{"formula": "tetragonal NaCuClI", "sg": "#123", "xc": "GGA-PBEsol", "ΔHf [eV atom⁻¹]": -0.9}
{"formula": "tetragonal Mg2ZrHfO6", "sg": "#123", "xc": "GGA-PBE", "B0 [GPa]": 163}
{"formula": "Pb2Zn2S3Se", "sg": "P3m1", "xc": "GGA-PBEsol", "orientationally averaged effective hole mass (harmonic average) [m0]": 0.402}
{"formula": "tetragonal Li3ScF2Cl4", "sg": "#139", "xc": "r²SCAN", "remark": "doubtful", "electron effective mass [m0]": 2.50}
{"formula": "trigonal ordered WSe0.5Te1.5", "sg": "#156", "xc": "PET-OMAD-S+D3(BJ) (machine-learned potential)", "volume [Å³ per atom]": 22}
{"formula": "L10 TiRh", "case": "-3% biaxial (110) strain at constant perpendicular cell length", "xc": "GGA-PBE", "mean distance to the closest neighbouring atom [Å]": 2.620, "shortest bond length from Ti to its first coordination sphere [Å]": 2.620, "distance from titanium to the furthest atom in its first coordination sphere [Å]": 2.916}
{"formula": "monoclinic SnGe3Si2N8", "sg": "#6", "xc": "GGA-PBE", "remark": "doubtful", "orientationally averaged effective hole mass (harmonic average) [m0]": 1.916}
{"formula": "monoclinic NaLiBi2Hf4O12", "sg": "#6", "xc": "MS2", "calculated minimum direct band gap [eV]": 3.678}
{"formula": "CuPt-ordered Ga0.5Al0.5As", "sg": "#160", "case": "uniaxial [1-100] strain of -1.5%", "xc": "HSE06@PBE", "calculated minimum direct band gap [eV]": 1.311}
{"formula": "cubic BaB6", "sg": "#221", "case": "(110) in-plane biaxial strain of -1.2%", "xc": "GGA-PBEsol", "strain energy [meV per atom]": 3.767, "direction-averaged in-plane stress σip (positive for tension) [GPa]": -4.569}
{"formula": "hexagonal Ho3PtNi2Si3", "sg": "#189", "xc": "GGA-PBE", "volume [Å³ per atom]": 17}
{"formula": "InAu3Se2", "sg": "Pmmm", "xc": "PET-OMAD-S (machine-learned potential)", "remark": "doubtful: it relaxed to a cell whose proportions differ from the given one's by over 8%", "ΔHf [eV atom⁻¹]": 0.3}
{"formula": "rhombohedral CoFe", "sg": "#166", "xc": "GGA-PBEsol", "ΔHf [eV atom⁻¹]": 0.1}
{"formula": "fluorite-type BaCl2", "xc": "GGA-PBE", "shear modulus (VRH average) [GPa]": 11.60, "isotropic Young's modulus in the Voigt–Reuss–Hill (VRH) scheme [GPa]": 30.73, "C11 [GPa]": 50.90, "C12 [GPa]": 18.37, "C44 [GPa]": 9.23}
{"formula": "monoclinic Fe2CoNiB4", "sg": "#6", "case": "+2.4% shear deformation between [100] and [010]", "xc": "GGA-PBEsol", "net magnetic moment μ [Bohr magnetons per atom]": 0.1}
{"formula": "monoclinic TiMoH", "sg": "#8", "xc": "r²SCAN", "near-Fermi-level density of states (DOS, window half-width ≈ 0.2 eV) [states/eV per atom]": 0.683, "average band velocity magnitude at EF [10⁵ m/s]": 3.789}
{"formula": "hexagonal Ag2Hg", "sg": "#191", "case": "at the lattice parameters of Ag2Bi", "xc": "GGA-PBE", "lowest Γ-point phonon frequency excluding acoustic modes (imaginary reported as negative) [cm-1]": -40.49}
{"formula": "Ga3AlSb2As2", "sg": "P-4m2", "xc": "PBEsol0", "calculated minimum direct band gap [eV]": 1.601}
{"formula": "tetragonal ZnSn3O4", "sg": "#99", "xc": "LDA", "remark": "doubtful: it includes the strain energy of another functional's geometry", "ΔHf [eV atom⁻¹]": -1.3}
{"formula": "tetragonal ordered Cd0.5Hg0.5Se", "sg": "#115", "xc": "vdW-DF-cx", "volume [Å³ per atom]": 29}
{"formula": "monoclinic MoPtS3Se", "sg": "#6", "xc": "r2SCAN+D3(BJ)", "density [g/cc]": 6.786, "mean distance to the closest neighbouring atom [Å]": 2.366, "unit-cell parameter a [Å]": 5.842, "b [Å]": 3.295, "unit-cell edge length c [Å]": 6.116, "conventional unit-cell parameter β [degrees]": 104.3}
{"formula": "orthorhombic NbWO4", "sg": "#65", "case": "uniaxial [001] strain of +2.25%", "xc": "PET-OMAD-S (machine-learned potential)", "volume [Å³ per atom]": 11}
{"formula": "rhombohedral Y2O3", "sg": "#167", "xc": "SevenNet-0 (machine-learned potential)", "remark": "without LO-TO splitting", "highest-frequency Γ mode without LO–TO splitting [cm-1]": 557, "observed": "Y2O3 (Ia-3): highest zone-centre phonon = 592 cm⁻¹ (powder, Raman)"}
{"formula": "In2AlAs3", "sg": "Imm2", "case": "on the lattice of In2AlP3", "xc": "GGA-PBE", "calculated bandgap energy [eV]": 0.7}
{"formula": "trigonal ScGa3Al2N6", "sg": "#156", "xc": "GGA-PBEsol", "static dielectric constant κ": 11}
{"formula": "TaS2", "case": "sheet, +0.75% biaxial strain in its plane", "xc": "PET-OMat-S (machine-learned potential)", "strain energy [meV per atom]": 1.294, "average in-plane stress (tensile positive) [N/m]": 0.822}
{"formula": "orthorhombic Sn3Ge2Pb", "sg": "#44", "xc": "GGA-PBEsol", "near-Fermi-level density of states (DOS, window half-width ≈ 0.2 eV) [states/eV per atom]": 0.121}
{"formula": "tetragonal TiNbN2", "sg": "#123", "xc": "GGA-PBE", "remark": "doubtful: it includes the strain energy of another functional's geometry", "relative energy vs. the C2/m polymorph [meV per atom]": 9.20}
{"formula": "wurtzite MgO", "sg": "#186", "xc": "GGA-PBEsol", "density [g/cc]": 2.828, "mean distance to the closest neighbouring atom [Å]": 1.974, "unit-cell parameter a [Å]": 3.301, "unit-cell edge length c [Å]": 5.017, "mean Mg-site bond distance (CN = 4) [Å]": 1.979, "observed": "MgO (Fm-3m): density = 3.58 g/cm³ (Irtran 5)"}
{"formula": "trigonal BaSrCaMgSn2O8", "sg": "#156", "xc": "rigid-ion Morse (force field)", "remark": "without LO-TO splitting", "highest-frequency Γ mode without LO–TO splitting [cm-1]": 877}
{"formula": "NaBiS2", "sg": "I41/amd", "case": "-1% biaxial strain in the (001) plane", "xc": "GGA-PBEsol", "perpendicular strain ε⊥ along the (001) normal [%]": 0.449}
{"formula": "LiLaVAs2", "sg": "Pmmm", "case": "+3.6% biaxial strain in the (100) plane", "xc": "PET-OMat-S (machine-learned potential)", "strain energy [meV per atom]": 17.26, "direction-averaged in-plane stress σip (positive for tension) [GPa]": 3.620}